{"formula": "N2 Ta1 Zn1", "sg": "P6̄m2", "xc": "DFT-PBE", "density of states N(E) averaged over approximately E_F ± 0.2 eV [states/eV per atom]": 0.455, "Fermi velocity averaged over the Fermi surface [10⁵ m/s]": 3.396}
{"formula": "ordered Ba₀.₅Sr₀.₅F₂", "sg": "P4/nmm", "xc": "DFT-PBEsol", "Voigt–Reuss–Hill shear modulus [GPa]": 29.31, "Young's modulus E in the Hill approximation [GPa]": 76.80, "C11 [GPa]": 103.4, "C12 [GPa]": 49.12, "C13 [GPa]": 47.11, "C33 [GPa]": 113.6}
{"formula": "Cd2STe", "sg": "P3m1", "case": "+1% uniaxial strain along [11-20], other dimensions held", "xc": "PBE+D3", "strain energy E_s [meV atom⁻¹]": 0.597, "uniaxial tensile stress (negative in compression) [GPa]": 0.642}
{"formula": "Cd3 Se1 Te2", "sg": "P3m1", "xc": "DFT-PBE", "lattice parameter a [Å]": 4.585, "length of lattice vector c [Å]": 11.22, "volumetric mass density [g/cm3]": 5.459, "mean distance to the closest neighbouring atom [Å]": 2.773, "min. Te–1NN distance [Å]": 2.837, "maximum distance from Te to its first-shell neighbors [Å]": 2.866}
{"formula": "Bi1 C2 Ta1", "sg": "R3m", "xc": "PBE+D3(BJ)", "electron effective mass m* [m_e]": 0.55}
{"formula": "Al1 Co1 Ni1", "sg": "P3m1", "xc": "SevenNet-0 (machine-learned potential)", "volume per atom [Å³/atom]": 11.8}
{"formula": "PbGe7", "sg": "Pmm2", "xc": "AM05", "density of states N(E) averaged over approximately E_F ± 0.2 eV [states/eV per atom]": 0.078}
{"formula": "La1 Nb2 O8 Y1", "sg": "C2", "case": "applied [100]–[010] shear of +6.75%", "xc": "DFT-PBEsol", "remark": "doubtful", "direction-averaged hole mass m_h (harmonic mean) [m_e]": 1.843}
{"formula": "ordered CdSe₀.₅Te₀.₅", "sg": "P3m1", "xc": "Stillinger-Weber (force field)", "Voigt–Reuss–Hill shear modulus [GPa]": 24.31, "Young's modulus E in the Hill approximation [GPa]": 62.29, "C11 [GPa]": 80.78, "C12 [GPa]": 32.24, "C13 [GPa]": 28.68, "C33 [GPa]": 86.08}
{"formula": "Al1 La2 Mn1 Se6", "sg": "P4/mmm", "xc": "DFT (r2SCAN)", "remark": "doubtful", "density of states N(E) averaged over approximately E_F ± 0.2 eV [states/eV per atom]": 0.096, "spin polarization near the Fermi level [%]": 81.04, "largest local magnetic moment (spin contribution) [μB]": 3.713}
{"formula": "ordered In₀.₂₅Ga₀.₂₅Al₀.₅N", "sg": "P4̄2m", "case": "(100) plane strained biaxially by +3%", "xc": "DFT-PBEsol", "calculated direct band gap [eV]": 1.765}
{"formula": "Au2 Cd3 Ni3", "sg": "Pmmm", "case": "(001) plane strained biaxially by +0.8%", "xc": "DFT-PBE", "remark": "doubtful", "density of states N(E) averaged over approximately E_F ± 0.2 eV [states/eV per atom]": 0.417}
{"formula": "ordered Sc₀.₂₅Ga₀.₂₅Al₀.₅N", "sg": "P4̄2m", "xc": "DFT-PBEsol", "direction-averaged hole mass m_h (harmonic mean) [m_e]": 2.802, "Voigt–Reuss–Hill shear modulus [GPa]": 76.93, "Young's modulus E in the Hill approximation [GPa]": 202.1, "C11 [GPa]": 238.5, "C12 [GPa]": 148.2}
{"formula": "L12 ZrIr3", "sg": "Pm-3m", "xc": "vdW-DF-cx", "volume per atom [Å³/atom]": 15.4, "experiment": "volume 15.33 Å³/atom (diffraction)"}
{"formula": "ordered Zr₀.₅Hf₀.₅O₂", "sg": "P4/mmm", "xc": "DFT-PBEsol", "remark": "without LO-TO splitting", "highest optical phonon frequency at Γ [cm^-1]": 684}
{"formula": "ordered Hf₀.₆Ti₀.₄N", "sg": "R3̄m", "xc": "DFT-PBEsol", "lattice parameter a [Å]": 3.115, "length of lattice vector c [Å]": 37.72, "volumetric mass density [g/cm3]": 11.02, "mean distance to the closest neighbouring atom [Å]": 2.181, "min. N–1NN distance [Å]": 2.154, "maximum distance from N to its first-shell neighbors [Å]": 2.240}
{"formula": "dipotassium ditelluride (KTe)", "sg": "P6̄2m", "xc": "DFT-PBEsol", "lattice parameter a [Å]": 9.493, "length of lattice vector c [Å]": 6.382, "volumetric mass density [g/cm3]": 3.334, "mean distance to the closest neighbouring atom [Å]": 3.170, "experiment": "a = 9.664, c = 6.478 Å (diffraction)"}
{"formula": "spinel MgGa2O4", "sg": "Fd-3m", "xc": "B3LYP", "calculated energy gap [eV]": 5.43}
{"formula": "Ba1 Fe2 S3", "sg": "Cmcm", "case": "ε_[100] = +1.5%, uniaxial", "xc": "DFT-PBE", "remark": "doubtful", "density of states N(E) averaged over approximately E_F ± 0.4 eV [states/eV per atom]": 0.664, "strain energy E_s [meV atom⁻¹]": 0.853, "uniaxial tensile stress (negative in compression) [GPa]": 0.995}
{"formula": "zinc-blende gallium mononitride", "sg": "F4̄3m", "xc": "hybrid DFT (HSE06)", "calculated direct band gap [eV]": 2.790, "experiment": "band gap 3.3 eV (zincblende, direct)"}
{"formula": "Na1 S3 Ta1", "sg": "R3m", "case": "at 2 GPa", "xc": "AM05", "remark": "doubtful: the gap is so narrow that the bands may be crossed or inverted", "calculated direct band gap [eV]": 1.354}
{"formula": "As1 Hg1 Pt1", "sg": "P4/nmm", "case": "at 1.5 GPa", "xc": "DFT-PBEsol", "volume per atom [Å³/atom]": 18.1}
{"formula": "NbSnSe2Te2", "case": "sheet, +2.4% biaxial strain in its plane", "xc": "DFT (LDA)", "density of states N(E) averaged over approximately E_F ± 0.2 eV [states/eV per atom]": 0.427}
{"formula": "In1 Na1 O6 Si2", "sg": "C2/c", "xc": "DFT-PBE", "calculated energy gap [eV]": 3.33}
{"formula": "Ir1 O4 Rh1", "sg": "Cmmm", "case": "at 4 GPa", "xc": "PET-OMAD-S (machine-learned potential)", "remark": "without LO-TO splitting", "highest optical phonon frequency at Γ [cm^-1]": 763}
{"formula": "Bi1 In1 Ni2 Sb2", "sg": "R3m", "xc": "PET-OMat-S (machine-learned potential)", "K_0 [GPa]": 71}
{"formula": "Al1 Ga4 In1 Sb6", "sg": "P3m1", "xc": "PET-MAD-S 1.6 (machine-learned potential)", "C44 [GPa]": 21.96}
{"formula": "WMoGe2Si2", "sg": "P4mm", "xc": "DFT-PBEsol", "formation energy per atom [eV/atom]": -0.31}
{"formula": "Ti1 W1", "sg": "Pm3̄m", "case": "ε_[111] = +1.2%, uniaxial", "xc": "SevenNet-0 (machine-learned potential)", "minimum optical phonon frequency ω_min at the Γ point (imaginary modes negative) [cm^-1]": 157.4}
{"formula": "ordered WGe₀.₅Si₀.₅O₄", "sg": "C2/m", "xc": "PET-MAD-S 1.6 (machine-learned potential)", "K_0 [GPa]": 282}
{"formula": "ordered In₀.₅Ga₀.₅Sb", "sg": "P3m1", "case": "at 4.5 GPa", "xc": "r2SCAN+D3(BJ)", "remark": "doubtful: the gap is so narrow that the bands may be crossed or inverted", "calculated energy gap [eV]": 0.14, "experiment": "In0.5Ga0.5Sb (alloy, F-43m) at ambient pressure: band gap 0.43 eV"}
{"formula": "anatase hafnium(IV) oxide", "xc": "DFT-PBEsol", "remark": "doubtful: it includes the strain energy of another functional's geometry", "ΔE (vs. Pca21 phase) [meV atom⁻¹]": 25.91}